DFT results

With hybrid DFT (HSE06), we obtain for trigonal AcLi₂NaP₂ (space group P3̄m1) (+0.8% [0001] uniaxial strain) a computed lowest direct bandgap of 1.845 eV, a median photon energy of the optical transitions of 4.839 eV, a strain-induced change in total energy of 0.305 meV atom⁻¹ and a σ (uniaxial, tension positive) of 0.724 GPa. With DFT-LDA, we obtain for trigonal AgF₆KPt (space group P312) (-1% (0001) biaxial strain) a computed lowest direct bandgap of 2.048 eV. With HSE06+D3, we obtain for C6H8O4 (space group P1) (at 2 GPa) a computed lowest direct bandgap of 4.783 eV. Calculations on monoclinic AsSe₂ (space group C2/m) with evGW0@r2SCAN yield a computed lowest direct bandgap of 1.615 eV. Experiment gives unstrained O2Si (P42/mnm) an optical gap of 8.75 eV (single crystal, 290 K, optical absorption threshold). With hybrid DFT (HSE06), we obtain for α-cristobalite O₂Si (space group P4₁2₁2) (+4.5% shear deformation between [001] and [100]) (remark: doubtful: the cell may not be fully relaxed) a computed lowest direct bandgap of 7.358 eV. In experiments on Zn5In2S8 (P3m1), the band gap is 2.88 eV (powder, diffuse reflectance). Calculations on Zn5In2S8 (space group I-4m2) with GAM yield a computed lowest direct bandgap of 1.972 eV. With HSE06+D3(BJ), we obtain for C5H8F4N2O (space group C2/c) (+1.5% biaxial strain in the (001) plane, other dimensions held) a computed lowest direct bandgap of 6.439 eV. With HSE06+D3(BJ), we obtain for trigonal As₅GaSe₆Te₃ (space group P3m1) (ε_biax = +3% in the (0001) plane, all other strains zero) a computed lowest direct bandgap of 0.782 eV. Calculations on monoclinic CHP₅O₃ (space group Cc) with DFT-LDA yield a computed lowest direct bandgap of 0.734 eV. Experimentally, unstrained O3PbSn (Fd-3m) has a band gap of 2.8 eV (powder, UV-vis diffuse reflectance). With vdW-DF-cx, we obtain for tetragonal O₃PbSn (space group I4/mcm) (-0.75% (001) biaxial strain) a computed lowest direct bandgap of 2.026 eV. With AM05, we obtain for rhombohedral Hg₃MgS₄ (space group R3m) (+0.8% (0001) biaxial strain) (remark: doubtful: the gap is so narrow that the bands may be crossed or inverted) a computed lowest direct bandgap of 0.050 eV. In the lab, MoO3 (orthorhombic alpha-MoO3, Pnma) shows a smallest direct gap of 3.2 eV (nanostructure, diffuse reflectance spectroscopy). Calculations on MoO3 (space group Cmcm) with M06 yield a computed lowest direct bandgap of 2.854 eV. With HSEsol, we obtain for triclinic AsSe₄Tl₃Zn (space group P1) (-0.5% (001) biaxial strain) a computed lowest direct bandgap of 0.665 eV. Calculations on monoclinic Al₃AsGa₂Sb₄ (space group Cm) (-2% [010] uniaxial strain) with DFT (r2SCAN) yield a computed lowest direct bandgap of 0.756 eV. Calculations on CdBH5 (space group C2/c) (-1.5% biaxial strain in the (001) plane, other dimensions held) with SOGGA yield a computed lowest direct bandgap of 2.296 eV. Experimentally, CaO3Ti (Pnma) has a smallest direct gap of 3.5 eV (orthorhombic perovskite, Gamma-Gamma, approximate). With hybrid DFT (HSE06), we obtain for perovskite CaO₃Ti (space group Pnma) a computed lowest direct bandgap of 3.967 eV. With HISS, we obtain for K3Na2AuO2Te (space group P-4m2) a computed lowest direct bandgap of 3.200 eV and an orientationally averaged effective hole mass (harmonic average) of 0.909 m₀. Calculations on monoclinic Cl₈Hg₂K₂Pd (space group C2/m) with hybrid DFT (HSE06) yield a computed lowest direct bandgap of 3.232 eV and an orientationally averaged effective hole mass (harmonic average) of 2.158 m₀. With DFT (PBEsol), we obtain for wolframite-type O₄ScTa (space group P2/c) (-2.4% [010] uniaxial strain) a computed lowest direct bandgap of 4.043 eV. Calculations on triclinic C₂₄H₁₂Br₆ (space group P1̄) with DD-RSH-CAM yield a computed lowest direct bandgap of 2.773 eV. When unstrained Cu2Se4SnZn (kesterite, I-4) is measured, the band gap is 1.0 eV (approximate value). Calculations on tetragonal Cu₂Se₄SnZn (space group I4̄2m) (+2.25% shear deformation between [110] and [001]) with hybrid DFT (HSE06) yield a computed lowest direct bandgap of 0.606 eV. Calculations on hexagonal WSi2 (space group P6222) with hybrid DFT (HSE06) yield a computed lowest direct bandgap of 1.167 eV and a median photon energy of the optical transitions of 3.816 eV. With hybrid DFT (HSE06), we obtain for Mg2Hg3Zn2Te7 (space group R3m) a computed lowest direct bandgap of 0.926 eV. With WC, we obtain for orthorhombic CaPb₂Te₃ (space group Immm) (+1% [010] uniaxial strain) a computed lowest direct bandgap of 1.361 eV. Calculations on orthorhombic AgLaS₂SeSr (space group Cmcm) with hybrid DFT (HSE06) yield a computed lowest direct bandgap of 2.742 eV. Calculations on Y2S2Te (space group Immm) with TPSSh yield a computed lowest direct bandgap of 2.841 eV. Calculations on triclinic C₇H₇IN₂O (space group P1̄) with RS-DDH yield a computed lowest direct bandgap of 4.112 eV. Calculations on monoclinic Cl (space group C2/m) with GW (G0W0@PBE) yield a computed lowest direct bandgap of 4.553 eV. Calculations on rhombohedral Hf₃O₈Sn (space group R3̄m) (P = 15 GPa) with DFT (r2SCAN) yield a computed lowest direct bandgap of 3.942 eV. Experimentally, unstrained SrTiO3 (perovskite, I4/mcm) has a band gap of 3.26 eV (single crystal, 3 K, optical absorption). Calculations on tetragonal SrTiO3 (space group I4/mcm) (+0.75% biaxial strain in the (110) plane) with hybrid DFT (HSE06) yield a computed lowest direct bandgap of 3.320 eV, a strain-induced change in total energy of 1.329 meV atom⁻¹ and an average in-plane stress (σ_xx + σ_yy)/2 (tensile > 0) of 2.849 GPa. With sX-LDA, we obtain for cubic Ag₃NaSnTe₄ (space group P4̄3m) a computed lowest direct bandgap of 0.226 eV. With B1WC, we obtain for orthorhombic Au₂Se₃Si (space group Cmc2₁) a computed lowest direct bandgap of 2.380 eV.